compound	space group	system	theory	remark	result	expt.
TaNb2TiC4	P2/m, No. 10	(010) in-plane biaxial strain of +0.8%	DFT-PBE	-	density of states N(E) averaged over approximately E_F ± 0.2 eV 0.352 states/eV per atom; energy difference ΔE with respect to the unstrained lattice 2.481 meV atom⁻¹; ⟨σ_∥⟩ (tension positive) 4.870 GPa	-
Mo4W	I4/m, No. 87	-	DFT (LDA)	-	density of states N(E) averaged over approximately E_F ± 0.2 eV 0.570 states/eV per atom	-
ZrTi3Si3Ge	Pm	-	DFT (LDA)	-	density of states N(E) averaged over approximately E_F ± 0.2 eV 0.298 states/eV per atom	-
NiPdPtRu	Pmmm, No. 47	strained +4.5% in shear between [001] and [010]	DFT-PBEsol	-	density of states N(E) averaged over approximately E_F ± 0.2 eV 1.520 states/eV per atom; energy difference ΔE with respect to the unstrained lattice 11.96 meV atom⁻¹; shear stress 6.441 GPa	-
Al4BaSi3	P4/mmm, No. 123	cell parameters taken from BaMg4Si3	DFT-PBEsol	-	density of states N(E) averaged over approximately E_F ± 0.2 eV 0.363 states/eV per atom	-
Nb2ZrN3	I4/mmm, No. 139	-	DFT-PBE	-	density of states N(E) averaged over approximately E_F ± 0.2 eV 0.430 states/eV per atom	-
NiAs-type CrSe	P63/mmc	+5.4% shear strain between [1-100] and [0001]	DFT-PBEsol	not the ground state	density of states N(E) averaged over approximately E_F ± 0.2 eV 0.599 states/eV per atom; spin polarization ratio near the Fermi energy 39.61 %; largest atomic spin magnetic moment 3.409 Bohr magnetons	unstrained CrSe (P63/mmc): ordered moment = 2.9 μB (powder, for Cr, in the basal plane, neutron diffraction)
Nb2RuCu	P4/mmm	-	r²SCAN+rVV10	-	density of states N(E) averaged over approximately E_F ± 0.2 eV 0.744 states/eV per atom; average Fermi velocity 3.217 10⁵ m/s	-
Hf5CN4	R-3m, No. 166	(0001) in-plane biaxial strain of +3%	WC	-	density of states N(E) averaged over approximately E_F ± 0.2 eV 0.305 states/eV per atom	-
NbTiO4	Cmmm	-	DFT-PBE	-	density of states N(E) averaged over approximately E_F ± 0.2 eV 0.605 states/eV per atom	-
GaIn3Ag3Au	Amm2, No. 38	(010) in-plane biaxial strain of -3%	DFT-PBEsol	-	density of states N(E) averaged over approximately E_F ± 0.2 eV 0.352 states/eV per atom	-
PtPd2Fe	Pmmm, No. 47	under uniaxial strain of +1.6% in the [010] direction	LAK	-	density of states N(E) averaged over approximately E_F ± 0.2 eV 0.658 states/eV per atom; average Fermi velocity 4.249 10⁵ m/s; spin polarization ratio near the Fermi energy -56.20 %; largest atomic spin magnetic moment 3.419 Bohr magnetons	-
RuZrBa2O6	C2/m, No. 12	-	revTPSS	doubtful	density of states N(E) averaged over approximately E_F ± 0.2 eV 0.113 states/eV per atom; spin polarization ratio near the Fermi energy -67.97 %	-
Ir3Pt	Imm2	-	PBEsol+SOC	-	density of states N(E) averaged over approximately E_F ± 0.2 eV 1.379 states/eV per atom; average Fermi velocity 3.243 10⁵ m/s	-
MnSe	P63/mmc	-	DFT-PBEsol	not the ground state	density of states N(E) averaged over approximately E_F ± 0.2 eV 0.802 states/eV per atom; average Fermi velocity 3.925 10⁵ m/s; spin polarization ratio near the Fermi energy -11.80 %; largest atomic spin magnetic moment 3.428 Bohr magnetons	-
TlSbGe2N4	I-4, No. 82	cell parameters taken from TlYGe2N4	DFT-PBE	-	density of states N(E) averaged over approximately E_F ± 0.2 eV 0.461 states/eV per atom	-
germanium carbide	Cm, No. 8	-	DFT-PBEsol	-	density of states N(E) averaged over approximately E_F ± 0.2 eV 0.153 states/eV per atom	-
Ga5CoY	P4/mmm, No. 123	-	DFT-r2SCAN	-	density of states N(E) averaged over approximately E_F ± 0.2 eV 0.263 states/eV per atom	-
B19 PdTi	Pmma, No. 51	under uniaxial strain of +3% in the [010] direction	DFT-PBE	-	density of states N(E) averaged over approximately E_F ± 0.2 eV 1.370 states/eV per atom; average Fermi velocity 2.594 10⁵ m/s; energy difference ΔE with respect to the unstrained lattice 8.294 meV atom⁻¹; axial stress under uniaxial loading (tensile positive) 4.996 GPa	-
ReWS4	-	isolated sheet, -2% in-plane uniaxial strain perpendicular to the shortest lattice vector	PBE+rVV10L	-	density of states N(E) averaged over approximately E_F ± 0.2 eV 0.494 states/eV per atom	-
WRb2Cl6	Fm-3m, No. 225	-	DFT-PBE	-	density of states N(E) averaged over approximately E_F ± 0.2 eV 1.336 states/eV per atom; shear modulus (VRH average) 5.33 GPa; polycrystalline Young's modulus (Hill) 13.74 GPa; elastic stiffness constant C11 16.21 GPa; elastic stiffness constant C12 8.16 GPa; elastic stiffness constant C44 6.43 GPa	-
Ni2PtMn3Sb3	P3m1, No. 156	(0001) in-plane biaxial strain of -1%	DFT-PBEsol	-	density of states N(E) averaged over approximately E_F ± 0.2 eV 0.241 states/eV per atom; spin polarization ratio near the Fermi energy 91.39 %; largest atomic spin magnetic moment 3.603 Bohr magnetons; energy difference ΔE with respect to the unstrained lattice 2.008 meV atom⁻¹; ⟨σ_∥⟩ (tension positive) -1.858 GPa	-
In2AlNAs2	P3m1	at 4.5 GPa	DFT-PBEsol	-	density of states N(E) averaged over approximately E_F ± 0.2 eV 0.195 states/eV per atom	-
CrMgPBr	Pmm2, No. 25	-	DFT-r2SCAN	-	density of states N(E) averaged over approximately E_F ± 0.2 eV 0.381 states/eV per atom; average Fermi velocity 2.967 10⁵ m/s; spin polarization ratio near the Fermi energy 100 %; largest atomic spin magnetic moment 3.715 Bohr magnetons	-